Simulation summary

We ran HISS on MgGeO3 ilmenite and found that its calculated smallest direct gap is 7.331 eV. When MgGeO3 (Pbca) is measured, the optical gap is 5.68 eV (polycrystal, 295 K, diffuse reflectance).